DFT results

Q: What does SevenNet-0 (machine-learned potential) give for SnCu2Ni5 [I4/mmm]?
A: The elastic tensor component C44 is 77.90 GPa, the Poisson's ratio (Voigt–Reuss–Hill average) is 0.358, the v_L (polycrystal) is 5.215 km s⁻¹, the transverse sound velocity v_t of the polycrystalline aggregate is 2.451 km s⁻¹ and the Debye temperature from elastic wave velocities is 356.8 K.

Task: estimate the DFT (LDA) result for AuLuO2 [R-3m].
Answer: formation enthalpy -2.4 eV/atom

Q: What does DFT-HSE06 give for LiAuZn2Ge [I4mm]?
A: The DOS near E_F (about ±0.2 eV) is 0.360 states/eV per atom.

Q: What does r2SCAN+SOC give for Sc3GeN [Pm-3m] (at 12 GPa)?
A: The calculated band-gap energy is 0.0 eV.

Q: What does MGGAC give for alpha-PbO2-type GeO2 [Pbcn]?
A: The calculated E_g^dir is 3.446 eV.
In the lab, GeO2 (rutile, P42/mnm) shows a band gap of 4.68 eV.

Task: estimate the SevenNet-l3i5 (machine-learned potential) result for CdPb2O3 [I4/mmm] (remark: without LO-TO splitting).
Answer: highest optical phonon frequency at Γ 405 1/cm

Task: estimate the DFT (LDA) result for Br3F [Cmc21] (at 2 GPa).
Answer: CBM effective mass 0.56 m_0

Q: What does DFT-HSE06 give for Ni8CuAg [P4/m] (remark: doubtful: it includes the strain energy of another functional's geometry)?
A: The formation enthalpy is 0.1 eV/atom.

Q: What does DFT-r2SCAN give for Co3NP [Cmcm]?
A: The lowest optical-branch frequency at the BZ center (negative for an imaginary mode) is 131.1 1/cm.

Q: What does LDA+U give for double perovskite WNiBa2O6?
A: The magnetic moment is 0.2 μ_B/atom.

Q: What does DFT-PBEsol give for MgCu2Sr2O2Se2 [I4/mmm] (at 4 GPa)?
A: The hole effective mass (harmonic mean over directions) is 0.502 m_0.

Task: estimate the rVV10 result for C4H5NO3 [P2_12_12_1] (at 1 GPa) (remark: doubtful).
Answer: hole effective mass (harmonic mean over directions) 6.386 m_0

Q: What does BLYP give for Ti2In2O7 [C2/m] (+2% biaxial strain in the (001) plane, other dimensions held)?
A: The calculated band-gap energy is 3.0 eV.

Q: What does PBE0 give for Rb4K8SbAsBi2 [Imm2]?
A: The calculated band-gap energy is 1.0 eV.

Q: What does DFT-PBEsol give for NiAs-type SnIr (+1.5% biaxial strain in the (11-20) plane)?
A: The volume per atom is 19 Å^3/atom.
Experimentally, unstrained SnIr (P63/mmc) has a volume of 19.05 Å³/atom (diffraction).

Q: What does DFT-PBEsol give for Cd2SrAs2 [P-3m1] (-0.8% uniaxial strain along [0001])?
A: The lowest optical-branch frequency at the BZ center (negative for an imaginary mode) is 62.22 1/cm.

Task: estimate the DFT-HSE06 result for BeHg3S4 [P-43m].
Answer: elastic tensor component C44 35.18 GPa, Poisson's ratio (Voigt–Reuss–Hill average) 0.332, v_L (polycrystal) 3.855 km s⁻¹, transverse sound velocity v_t of the polycrystalline aggregate 1.933 km s⁻¹ and Debye temperature from elastic wave velocities 228.9 K

Task: estimate the r2SCAN+SOC result for GdCu2Al3 [P6/mmm].
Answer: magnetic moment 1.2 μ_B/atom

Task: estimate the DFT-PBEsol result for blue gold (In2Au).
Answer: K_0 70 GPa

Q: What does DFT-PBEsol give for VSi2C3 [Cmc2_1]?
A: The volume per atom is 11 Å^3/atom.

Q: What does r2SCAN+D3(BJ)-ATM give for ilmenite SnCdO3 [R-3]?
A: The CBM effective mass is 0.21 m_0.

Task: estimate the DFT-r2SCAN result for Zr2CrMnCo2 [Cmcm] (remark: doubtful: it relaxed to a cell whose proportions differ from the given one's by over 8%).
Answer: K_0 130 GPa

Task: estimate the MS0 result for GaHf4S8 [F-43m].
Answer: volume per atom 22 Å^3/atom

Task: estimate the PET-MAD-S 1.6+D3(BJ) (machine-learned potential) result for Au2AgK2FrAs2 [C2/m].
Answer: lowest optical-branch frequency at the BZ center (negative for an imaginary mode) 41.47 1/cm

Task: estimate the DFT-r2SCAN result for Al2Mn2Si [P-3m1].
Answer: elastic tensor component C13 40.78 GPa, elastic tensor component C33 250.7 GPa, elastic tensor component C44 80.61 GPa, largest single-site spin moment (m_max) 2.540 μB, Poisson's ratio (Voigt–Reuss–Hill average) 0.282 and v_L (polycrystal) 6.669 km s⁻¹

Q: What does DFT-r2SCAN give for SnIrTe [P2_1/c]?
A: The hole effective mass (harmonic mean over directions) is 0.275 m_0 and the median photon energy hν for optical transitions is 3.099 eV.

Task: estimate the DFT-r2SCAN result for CoZrLiSi [F-43m] (on the lattice of LiZrIrSi).
Answer: hole effective mass (harmonic mean over directions) 1.215 m_0, Hill-averaged shear modulus G_H 55.29 GPa, VRH-averaged elastic modulus E 136.9 GPa, elastic tensor component C11 160.2 GPa and elastic tensor component C12 50.72 GPa

Task: estimate the DFT-r2SCAN result for Ni4Ir [Immm].
Answer: volume per atom 11 Å^3/atom

Task: estimate the TASK result for Ga2Se2S [Cm] (on the lattice of Sb2Se2S) (remark: doubtful: a control may not isolate what it is meant to, or may not be quite as described).
Answer: calculated band-gap energy 1.4 eV

Task: estimate the SCAN0 result for CdCu2O4 [I4_1/a].
Answer: calculated E_g^dir 2.704 eV

Task: estimate the DFT-PBEsol result for VTe [Cmcm] (+1.2% uniaxial strain along [100]) (remark: doubtful: the result may have an error that comes from the set-up or the analysis).
Answer: largest single-site spin moment (m_max) 1.855 μB

Q: What does PET-OMAD-S (machine-learned potential) give for HfSi5N8 [I-4] (remark: without LO-TO splitting)?
A: The highest optical phonon frequency at Γ is 949 1/cm.